DFT results

Within HSE06, tetragonal BaRh2GeP (space group I4mm) is found to have a theoretical E_gap of 0.00 eV.

Within HSE03, MgScTiCSn (space group Pmmm) (+0.75% uniaxial strain along [010]) is found to have a mean atomic volume of 16.8 Å3/atom.

tetragonal Rb2CdF4 (space group I4/mmm) ((001) plane strained biaxially by +1.6%) was studied in HSE06+BSE, where its binding energy of the lowest Q = 0 exciton equals 1.600 eV, its excitation energy of the lowest-lying bright excitonic state equals 5.343 eV and its n at 589 nm including e–h interaction equals 1.553.

Within PET-MAD-S 1.6 (machine-learned potential), trigonal ScTlGeI6 (space group P312) (remark: without LO-TO splitting) is found to have a highest-frequency Γ mode without LO–TO splitting of 201 cm^-1.

Measurements on unstrained AlSb (F-43m) find a volume of 28.86 Å³/atom (diffraction). Within PBEsol, aluminium antimonide ((110) plane strained biaxially by +1.5%) is found to have a mean atomic volume of 29.9 Å3/atom.

Within r²SCAN, BaYF5 (space group P4/mmm) (-1.5% biaxial strain in the (001) plane) (remark: without LO-TO splitting) is found to have a highest-frequency Γ mode without LO–TO splitting of 437 cm^-1.

Within LDA, hexagonal VCoGe (space group P6_3/mmc) ((0001) plane strained biaxially by -2.4%) is found to have a theoretical E_gap of 0.00 eV.

Within HSE06, orthorhombic Sn7C (space group Amm2) (remark: without LO-TO splitting) is found to have a highest-frequency Γ mode without LO–TO splitting of 474 cm^-1.

Within HSE06, cubic NaSrHgBi (space group F-43m) is found to have a theoretical E_gap of 0.60 eV.

Within PBEsol, YbCo2 (space group Fd-3m) (+3% biaxial strain in the (001) plane) (remark: doubtful) is found to have a mean nearest-neighbor separation of 2.592 Å, a shortest Yb–neighbor distance in the first coordination shell of 2.836 Å and a maximum distance from Yb to its first-shell neighbors of 3.059 Å.

Within r²SCAN, W4V2CN5 (space group P3m1) is found to have a phonon-limited basal-plane resistivity at 300 K of 26.44 uOhm cm, a phonon contribution to the c-axis resistivity at 300 K of 247.7 uOhm cm, an electron-phonon coupling constant λ of 0.775 and an electron mean free path λ (300 K) of 3.659 nm.

orthorhombic MoPt (space group Amm2) was studied in OFR2, where its electronic density of states near the Fermi level (within about 0.2 eV) equals 0.699 states/eV per atom.

Within r²SCAN, monoclinic Ta2Nb2Pt (space group Cm) (uniaxial [010] strain of +3.6%) is found to have a maximum distance from Pt to its first-shell neighbors of 3.523 Å and an average lateral strain of -1.269 %.

MoW5Ru2C2N2 (space group C2) was studied in LDA (remark: doubtful: it includes the strain energy of another functional's geometry), where its mixing energy relative to Mo3RuCN and W3RuCN in the Imm2 structure equals -6.117 meV/atom.

Within PBEsol on HSE06 bands + spin-orbit coupling, tetragonal aluminum monophosphide (space group P4_2/mnm) is found to have a basal-plane hole mobility at 300 K of 161.4 cm² V⁻¹ s⁻¹, a c-axis hole mobility at 300 K of 66.37 cm² V⁻¹ s⁻¹, an average hole mobility in the strained plane at 300 K of 113.9 cm² V⁻¹ s⁻¹ and a component of the hole mobility tensor normal to the strained plane at 300 K of 161.4 cm² V⁻¹ s⁻¹.

Within PBEsol, orthorhombic Pt2AuZn (space group Pmm2) is found to have a softest optical mode frequency at q = 0 (negative if unstable) of 67.56 cm^-1.